DFT-r2SCAN gives the Na₃S₁₆Sc₈Zr₃(101̄0) surface (P6₃/mmc, No. 194) a workfunction of 3.6 eV.
DFT-r2SCAN gives Al₂ReSi₆W₈ (I4mm, No. 107) an E_hull (compound itself excluded from the hull) of 6 meV/atom, a cohesive energy of the solid of 6.51 eV per atom and a density of states at the Fermi level of 0.18 per eV per atom.
DFT-r2SCAN predicts that B₃Ir₃Ru₂ (P3m1, No. 156) has a theoretical band gap Eg of 0.0 eV.
DFT-HSE06 predicts that ilmenite magnesium titanium trioxide has a theoretical Eg^dir of 5.39 eV, a ρ_calc of 3.92 g/cm3 and an E_hull (compound itself excluded from the hull) of -9 meV/atom. Experimentally, it has a band gap of 3.7 eV (geikielite) and a density of 3.85 g/cm³.
DFT-r2SCAN gives FO₄Y₃ (Cmc2₁, No. 36) a formation enthalpy of -3.9 eV per atom.
r²SCAN+U gives O₂₅SnV₉ (P1̄, No. 2) a ρ_calc of 3.70 g/cm3 and an E_hull (compound itself excluded from the hull) of 54 meV/atom.
DFT-r2SCAN gives Ge₂Mo₄Sc₂Si₂Y (Immm, No. 71) a shear modulus μ of 63 GPa and an E of 165 GPa.
DFT-r2SCAN gives HfLa₂O₅ (Pnma, No. 62) a ρ_calc of 7.16 g/cm3, an E_hull (compound itself excluded from the hull) of 27 meV/atom and a cohesive energy of the solid of 7.32 eV per atom.
r²SCAN+rVV10 predicts that BeCl₁₂Hf₆ (R3̄, No. 148) has a magnetic moment of 0.0 Bohr magnetons per atom.
DFT-r2SCAN predicts that L12 Pt₃Zn has a magnetic moment of 0.0 Bohr magnetons per atom.
DFT-r2SCAN gives the C40 titanium disilicide(112̄1) surface (P6₂22, No. 180) a surface energy γ of 1.8 J m⁻².
DFT-r2SCAN predicts that LaO₆SbW (Pna2₁, No. 33) has a formation enthalpy of -2.5 eV per atom.
DFT-r2SCAN predicts that the Heusler GaHfNi₂(111) surface (spin polarisation off) has a workfunction of 4.9 eV.
r²SCAN+rVV10 predicts that Tl2CuVSe4 (C2) has a ρ_calc of 6.76 g/cm3, an E_hull (compound itself excluded from the hull) of 7 meV/atom and a cohesive energy of the solid of 3.67 eV per atom.
DFT-r2SCAN predicts that AgAlS₆Te₂Zn₆ (Cm, No. 8) has a theoretical band gap Eg of 1.8 eV.
DFT-r2SCAN gives Ge₂Ir₂O₃ (P1̄, No. 2) a theoretical band gap Eg of 0.0 eV.
DFT-HSE06 predicts that NpO₄Th (Fd3̄m, No. 227) has a theoretical Eg^dir of 3.17 eV.
r²SCANh predicts that I-copper tungsten sulfide has a theoretical band gap Eg of 2.4 eV. As measured, it has a band gap of 2.1 eV (powder, diffuse reflectance).
DFT-r2SCAN gives Au₂Hg₃Ir₂PtTe₆ (Cmcm, No. 63) a formation enthalpy of -0.2 eV per atom.
the study of adsorption in HSE06+D4 (starting from r²SCAN+rVV10's structures) predicts that the wurtzite-derived Mg₂N₃Sb(010) surface has a S adsorption energy (HSE06+D4) of -0.44 eV.
DFT-r2SCAN gives Mg₇Mo₁₂O₃₂Rb₂ (P3m1, No. 156) a ρ_calc of 5.23 g/cm3, an E_hull (compound itself excluded from the hull) of 39 meV/atom, a cohesive energy of the solid of 5.59 eV per atom and a density of states at the Fermi level of 0.30 per eV per atom.
DFT-r2SCAN gives a neutral vacant oxygen site in Ba₃O₁₂Ta₄ (Im3̄m, No. 229) (O-rich conditions) a formation enthalpy of 7.1 eV.
DFT-HSE06 predicts that LaO₄TiTl (P4/nmm, No. 129) has a theoretical Eg^dir of 3.58 eV and a theoretical electronic band gap Eg with SOC included of 3.37 eV.
DFT-r2SCAN predicts that the GeSiTi(110) surface (Fdd2, No. 43) has a workfunction of 4.3 eV.